First-principles data

TiS3 (space group Cmcm) was studied in rVV10 (remark: doubtful: the gap is so narrow that the bands may be inverted), where its hole effective mass mh* harmonically averaged over directions equals 0.711 m_e. In experiments on TiS3 (P21/m), the hole mass is 0.37 m_e (along a, nano-ARPES).
Within GGA-PBEsol, Ag3NbSe3Te (space group R3m) is found to have a hole effective mass mh* harmonically averaged over directions of 0.530 m_e.
AlGa2Li3O6 (space group No. 8) was studied in GGA-PBEsol (remark: doubtful), where its hole effective mass mh* harmonically averaged over directions equals 1.395 m_e.
MgSb2F8 (space group C2/m) was studied in r2SCAN+D3(BJ) (remark: doubtful), where its hole effective mass mh* harmonically averaged over directions equals 3.159 m_e.
N4NbO4Ta3 (space group No. 8) was studied in r²SCAN (remark: doubtful), where its hole effective mass mh* harmonically averaged over directions equals 1.192 m_e.
Within TM, In3Li2NaNb3Rh3 (space group No. 44) (remark: doubtful) is found to have a hole effective mass mh* harmonically averaged over directions of 0.342 m_e.
FInSe (space group No. 12) was studied in rev-vdW-DF2, where its hole effective mass mh* harmonically averaged over directions equals 0.725 m_e.
Within r²SCAN, HfK2O6Zr (space group No. 8) (remark: doubtful: two programs disagree under PBEsol) is found to have a hole effective mass mh* harmonically averaged over directions of 3.303 m_e.